First-principles data

wurtzite InN (P63mc), +2.25% shear strain between [11-20] and [0001] by r2SCAN+D3(BJ) => minimum optical phonon frequency ω_min at the Γ point (imaginary modes negative) 86.33 1/cm
ScHS2 (No. 36), biaxial ε∥ = +0.5%, (010) plane by PBE+D3(BJ) => E_strain 0.308 meV per atom, mean biaxial stress (tension positive) 0.579 GPa
Pt6TaGeSi (No. 174) by MACE-MPA-0 (machine-learned potential) (remark: doubtful: it relaxed to a cell whose proportions differ from the given one's by over 8%) => mean atomic volume 16 Å3/atom
IrPtCoAl3 (No. 99) by DFT (PBEsol) => mass per unit volume 11.14 g cm⁻³, mean nearest-neighbour distance 2.543 angstrom, unit-cell edge length a 2.866 angstrom, c 9.565 angstrom, average Co-site bond length (8 nearest neighbors) 2.476 angstrom
ordered HfS1.5Se0.5 (No. 156) by DFT (PBE) (remark: doubtful: it includes the strain energy of another functional's geometry) => E_f -1.6 eV atom⁻¹
Ba3W2O8 (R-3m) by SevenNet-l3i5 (machine-learned potential) => minimum optical phonon frequency ω_min at the Γ point (imaginary modes negative) -173.3 1/cm
Si2GeO6 (No. 5) by DFT (PBEsol) => theoretical E_gap 4.5 eV
Co23B3C3 (No. 160) by DFT (PBE) => net magnetization 1.0 μ_B/atom
Pb3SnTi2O9 (No. 99) by DFT (PBEsol) => direction-averaged hole mass mh (harmonic mean) 0.574 m0
Mg3Cu5O8 (Pm) by SevenNet-0 (machine-learned potential) (remark: without LO-TO splitting) => highest optical phonon frequency at Γ 522 1/cm
MgZnSSe (No. 156), biaxial ε∥ = +2%, (0001) plane by DFT (PBE) => out-of-plane strain normal to (0001) -1.397 %
TiPdSi2 (No. 31), ε_[001] = -0.5%, uniaxial by DFT (PBEsol) => mean atomic volume 14 Å3/atom
BaCd2P2 (No. 164), at p = 6 GPa by r2SCAN meta-GGA => direction-averaged hole mass mh (harmonic mean) 0.212 m0
ZrSiC2 (P63mc), +3% biaxial strain in the (0001) plane by DFT (PBEsol) => unit-cell edge length a 3.384 angstrom, c 11.05 angstrom, mass per unit volume 4.343 g cm⁻³, mean nearest-neighbour distance 1.988 angstrom, d_min(Si–first shell) 1.893 angstrom, longest Si–X distance (X = first-shell neighbor) 2.031 angstrom
ordered Mg0.5Zn0.5O (No. 156), P3m1 ordered phase, 50% dissimilar pairs by PET-OMAD-S (machine-learned potential) => mean atomic volume 12 Å3/atom
barium titanate (No. 221), at the lattice parameters of PbTiO3 by r2SCAN meta-GGA (remark: doubtful) => direction-averaged hole mass mh (harmonic mean) 1.153 m0
GeZrO4 (Pmmn) by DFT-LDA => conduction-band effective mass 0.29 m0
Sb5Sn (R32) by DFT (PBE) => theoretical E_gap 0.0 eV
TaW3Ag (No. 8), ε_[001] = +1%, uniaxial by r2SCAN meta-GGA => unit-cell edge length a 13.32 angstrom, cell length b 4.575 angstrom, c 2.744 angstrom, mass per unit volume 16.83 g cm⁻³, mean nearest-neighbour distance 2.733 angstrom, d_min(Ag–first shell) 2.744 angstrom
sulfur (No. 152) by PBE+D3(BJ) => minimum optical phonon frequency ω_min at the Γ point (imaginary modes negative) 126.6 1/cm, direction-averaged optical dielectric constant 5.974, long-wavelength index of refraction (isotropic average) 2.444, birefringence Δn (ne − no) 0.839; vs measured: S (orthorhombic, Fddd): refractive index 2.04 (at 589 nm); S (α, orthorhombic, Fddd): size of the birefringence 0.287 (single crystal, at 589 nm)
h-boron nitride, ε_[11-20] = +3%, uniaxial by GFN1-xTB (tight binding) => mean atomic volume 9 Å3/atom; vs measured: unstrained BN (P63/mmc): volume 9.04 Å³/atom (diffraction)
rocksalt lithium chloride by PBEsol+SOC => compression modulus 35 GPa; vs measured: bulk modulus 31.9 GPa (isothermal, static compression)
B1 zinc oxide, biaxial ε∥ = +1.5%, (001) plane by DFT (PBE) => minimum optical phonon frequency ω_min at the Γ point (imaginary modes negative) 154.1 1/cm, direction-averaged optical dielectric constant 5.595; vs measured: unstrained ZnO (P63mc): electronic permittivity 3.7 (optical frequencies)
Ge3Si3N8 (Pm), -0.8% biaxial strain in the (001) plane by PET-OMAD-S (machine-learned potential) => E_strain 1.761 meV per atom, mean biaxial stress (tension positive) -3.109 GPa